First-principles data

Task: estimate the BLYP result for Li2TiO3 (space group Immm).
Answer: calculated band gap 2.13 eV

Q: What does PBEsol give for cubic RbPbI3 (space group Pm-3m) (remark: doubtful)?
A: The average ε∞ is 6.600 and the directionally averaged long-wavelength refractive index is 2.569.
In experiments on RbPbI3 (Pnma), the electronic permittivity is 4.82 (film, refractive index from interference).

Q: What does r²SCAN give for rhombohedral CsGeBr3 (space group R3m)?
A: The mean atomic volume is 36.4 A^3/atom.

Q: What does AM05 give for Mn (space group Fm-3m) (under 8 GPa) (remark: doubtful)?
A: The electronic density of states near the Fermi level (within about 0.2 eV) is 1.393 states/eV per atom and the average Fermi velocity is 4.254 10⁵ m/s.

Q: What does PBE give for ordered ZrMoSi1.5Ge0.5 (space group Pm)?
A: The ΔEf is -0.31 eV/atom.

Q: What does PBEsol give for ordered Mg0.5Zn0.5O (space group Cm) (-1% isotropic strain within the (010) plane)?
A: The strain energy is 1.462 meV atom⁻¹ and the average in-plane normal stress (+ tensile, − compressive) is -1.636 GPa.

Q: What does PBEsol give for Mg3 P1 (space group Pm-3m)?
A: The softest optical mode frequency at q = 0 (negative if unstable) is 91.45 cm⁻¹.

Q: What does PBE give for TiHfSi4 (space group F222) (on the lattice of TiVSi4)?
A: The mean nearest-neighbour distance is 2.499 Å and the average distance from the Hf site to its 10 nearest neighbors is 2.638 Å.

Q: What does SevenNet-0 (machine-learned potential) give for Co2 Ni1 Ru1 Si8 (space group C2/m)?
A: The ΔEf is -0.44 eV/atom.

Q: What does HSE06@PBE give for ordered AlTe0.25Se0.5S0.25 (space group P3) (+2% isotropic strain within the (0001) plane)?
A: The calculated direct band gap is 1.818 eV.

Task: estimate the PBEsol result for ordered Si0.5Ge0.125Sn0.375 (space group P2).
Answer: a 5.848 Å, lattice parameter b 5.902 Å, lattice constant c 5.861 Å, crystal density 4.442 g/cc, mean nearest-neighbour distance 2.480 Å and conventional unit cell angle β 90.40 degrees

Q: What does PET-MAD-S 1.6+D3(BJ) (machine-learned potential) give for Al1 B1 N1 Sb1 (space group P-6m2)?
A: The ΔEf is 0.26 eV/atom.